{"compound": "LiCu2CrF7", "space_group": "C2/c", "method": "PBE+U", "cell parameter a [Å]": 12.22, "unit-cell parameter b [Å]": 7.273, "cell parameter along the c axis [Å]": 7.283, "cell angle beta (conventional cell) [°]": 122.1}
{"compound": "Ru3TiO8", "space_group": "Immm", "system": "-0.8% biaxial strain in the (001) plane", "method": "r2SCAN", "cell parameter a [Å]": 5.960, "unit-cell parameter b [Å]": 6.413, "cell parameter along the c axis [Å]": 6.518, "ρ_calc [g/cm^3]": 6.386, "average nearest-neighbour interatomic distance [Å]": 1.935, "smallest first-neighbour distance of oxygen [Å]": 1.882}
{"compound": "NiPd2RuGe2", "space_group": "P-4m2", "system": "-0.5% biaxial strain in the (001) plane", "method": "PBEsol", "cell parameter a [Å]": 3.616, "cell parameter along the c axis [Å]": 6.447, "ρ_calc [g/cm^3]": 10.20, "average nearest-neighbour interatomic distance [Å]": 2.429, "smallest first-neighbour distance of ruthenium [Å]": 2.423, "longest center-to-vertex distance in the Ru coordination polyhedron [Å]": 2.557}
{"compound": "MoReS4", "space_group": "Pmma", "system": "+3% uniaxial strain along [010]", "method": "PBE+D3(BJ)", "cell parameter a [Å]": 11.95, "unit-cell parameter b [Å]": 3.203, "cell parameter along the c axis [Å]": 5.411, "ρ_calc [g/cm^3]": 6.580, "average nearest-neighbour interatomic distance [Å]": 2.387, "smallest first-neighbour distance of sulfur [Å]": 2.365}
{"compound": "IrPt3Si4", "space_group": "Pm", "system": "-1% uniaxial strain along [001]", "method": "PBEsol", "cell parameter a [Å]": 5.480, "unit-cell parameter b [Å]": 3.608, "cell parameter along the c axis [Å]": 5.890, "ρ_calc [g/cm^3]": 12.69, "average nearest-neighbour interatomic distance [Å]": 2.405, "smallest first-neighbour distance of iridium [Å]": 2.394}
{"compound": "AlGaInP3", "space_group": "Cm", "method": "PBE", "cell parameter a [Å]": 13.25, "unit-cell parameter b [Å]": 3.991, "cell parameter along the c axis [Å]": 5.658, "ρ_calc [g/cm^3]": 3.737, "average nearest-neighbour interatomic distance [Å]": 2.409, "cell angle beta (conventional cell) [°]": 115.3}
{"compound": "NiPdPtFe", "space_group": "R3m", "system": "-1% biaxial strain in the (10-10) plane", "method": "PBEsol", "cell parameter a [Å]": 2.680, "cell parameter along the c axis [Å]": 25.21, "ρ_calc [g/cm^3]": 13.34, "average nearest-neighbour interatomic distance [Å]": 2.506, "smallest first-neighbour distance of platinum [Å]": 2.617, "longest center-to-vertex distance in the Pt coordination polyhedron [Å]": 2.814}
{"compound": "V4MoN5", "space_group": "R-3m", "system": "at 8 GPa", "method": "PBEsol", "cell parameter a [Å]": 2.863, "cell parameter along the c axis [Å]": 36.18, "ρ_calc [g/cm^3]": 7.170, "average nearest-neighbour interatomic distance [Å]": 2.027}
{"compound": "V2AlC MAX phase", "space_group": "P63/mmc", "system": "at 3 GPa", "method": "PBE", "cell parameter a [Å]": 2.896, "cell parameter along the c axis [Å]": 13.08, "ρ_calc [g/cm^3]": 4.925, "average nearest-neighbour interatomic distance [Å]": 2.192, "mean distance d_avg of the 3 nearest atoms from the V site [Å]": 2.017, "observed": "V2AlC (211 MAX phase, P63/mmc) at ambient pressure: density = 4.8 g/cm³; V2AlC (P63/mmc) at ambient pressure: a = 2.911, c = 13.101 Å (single crystal, single-crystal X-ray diffraction)"}
{"compound": "hafnium trichloride (HfCl3)", "space_group": "P63/mcm", "system": "at 1 GPa", "method": "r2SCAN+D3(BJ)", "cell parameter a [Å]": 6.170, "cell parameter along the c axis [Å]": 5.876, "ρ_calc [g/cm^3]": 4.883, "average nearest-neighbour interatomic distance [Å]": 2.504, "smallest first-neighbour distance of chlorine [Å]": 2.504, "longest center-to-vertex distance in the Cl coordination polyhedron [Å]": 2.504}
{"compound": "TaTi2SnSe8", "space_group": "P2/m", "system": "at 1 GPa", "method": "r2SCAN+D3(BJ)", "cell parameter a [Å]": 6.422, "unit-cell parameter b [Å]": 3.580, "cell parameter along the c axis [Å]": 11.92, "ρ_calc [g/cm^3]": 6.224, "average nearest-neighbour interatomic distance [Å]": 2.577, "smallest first-neighbour distance of tantalum [Å]": 2.567}
{"compound": "Sb2STe2", "space_group": "C2/m", "method": "PBE+D3(BJ)", "cell parameter a [Å]": 19.95, "unit-cell parameter b [Å]": 4.144, "cell parameter along the c axis [Å]": 7.120, "ρ_calc [g/cm^3]": 6.017, "average nearest-neighbour interatomic distance [Å]": 2.822, "cell angle beta (conventional cell) [°]": 95.45}
{"compound": "scandium aluminate (ScAlO3)", "space_group": "R3c", "method": "PBEsol", "cell parameter a [Å]": 5.067, "cell parameter along the c axis [Å]": 13.17, "ρ_calc [g/cm^3]": 4.081, "average nearest-neighbour interatomic distance [Å]": 1.913, "observed": "ScAlO3 (perovskite, Pnma): density = 4.28 g/cm³"}
{"compound": "MoWSTe3", "space_group": "Imm2", "system": "-1% biaxial strain in the (010) plane", "method": "rev-vdW-DF2", "cell parameter a [Å]": 3.417, "unit-cell parameter b [Å]": 27.85, "cell parameter along the c axis [Å]": 5.916, "ρ_calc [g/cm^3]": 8.195, "average nearest-neighbour interatomic distance [Å]": 2.625, "smallest first-neighbour distance of tungsten [Å]": 2.722}
{"compound": "Nb2Ag2O3Se3", "space_group": "R3", "method": "PBE", "cell parameter a [Å]": 6.260, "cell parameter along the c axis [Å]": 16.16, "ρ_calc [g/cm^3]": 6.234, "average nearest-neighbour interatomic distance [Å]": 2.250, "smallest first-neighbour distance of niobium [Å]": 1.953, "longest center-to-vertex distance in the Nb coordination polyhedron [Å]": 1.967}
{"compound": "Sn2GeSeTe2", "space_group": "P3m1", "method": "PBEsol", "cell parameter a [Å]": 4.264, "cell parameter along the c axis [Å]": 10.63, "ρ_calc [g/cm^3]": 6.392, "average nearest-neighbour interatomic distance [Å]": 2.930, "smallest first-neighbour distance of tellurium [Å]": 2.884, "longest center-to-vertex distance in the Te coordination polyhedron [Å]": 3.230}
{"compound": "Au2Cs2Br5Cl", "space_group": "Fmm2", "method": "PBE", "cell parameter a [Å]": 11.13, "unit-cell parameter b [Å]": 11.80, "cell parameter along the c axis [Å]": 11.20, "ρ_calc [g/cm^3]": 4.941, "average nearest-neighbour interatomic distance [Å]": 2.758}
{"compound": "Al2Ni5Pt", "space_group": "R-3m", "system": "at 2 GPa", "method": "PBE", "cell parameter a [Å]": 4.066, "cell parameter along the c axis [Å]": 20.10, "ρ_calc [g/cm^3]": 9.392, "average nearest-neighbour interatomic distance [Å]": 2.430, "smallest first-neighbour distance of nickel [Å]": 2.372, "longest center-to-vertex distance in the Ni coordination polyhedron [Å]": 3.055}
{"compound": "bismuth nickelate (BiNiO3)", "space_group": "R3c", "system": "+1.6% biaxial strain in the (0001) plane", "method": "PBEsol", "cell parameter a [Å]": 5.511, "cell parameter along the c axis [Å]": 12.85, "ρ_calc [g/cm^3]": 9.307, "average nearest-neighbour interatomic distance [Å]": 2.038, "smallest first-neighbour distance of bismuth [Å]": 2.371, "longest center-to-vertex distance in the Bi coordination polyhedron [Å]": 2.406}
{"compound": "cubic Ba2BiTaO6", "space_group": "Fm-3m", "method": "PBEsol", "cell parameter a [Å]": 8.570, "ρ_calc [g/cm^3]": 8.025, "average nearest-neighbour interatomic distance [Å]": 2.224, "minimum Bi–neighbor distance d_min [Å]": 2.304}
{"compound": "Sn2InCuAg4", "space_group": "Pm", "system": "-3% biaxial strain in the (010) plane", "method": "r2SCAN", "cell parameter a [Å]": 5.655, "unit-cell parameter b [Å]": 4.729, "cell parameter along the c axis [Å]": 5.701, "ρ_calc [g/cm^3]": 9.228, "average nearest-neighbour interatomic distance [Å]": 2.773, "smallest first-neighbour distance of copper [Å]": 2.680}
{"compound": "SnSiO4", "space_group": "Cmmm", "system": "-0.75% biaxial strain in the (010) plane", "method": "PBEsol", "cell parameter a [Å]": 6.228, "unit-cell parameter b [Å]": 6.448, "cell parameter along the c axis [Å]": 2.934, "ρ_calc [g/cm^3]": 5.941, "average nearest-neighbour interatomic distance [Å]": 1.827, "smallest first-neighbour distance of tin [Å]": 2.005}
{"compound": "Sr8VPt3O16", "space_group": "I-4", "method": "PBE+U", "cell parameter a [Å]": 5.553, "cell parameter along the c axis [Å]": 25.98}
{"compound": "GaInPSb", "space_group": "P3m1", "system": "at 1.5 GPa", "method": "PBEsol", "cell parameter a [Å]": 4.186, "cell parameter along the c axis [Å]": 6.900, "ρ_calc [g/cm^3]": 5.348, "average nearest-neighbour interatomic distance [Å]": 2.462, "smallest first-neighbour distance of indium [Å]": 2.551, "longest center-to-vertex distance in the In coordination polyhedron [Å]": 2.792}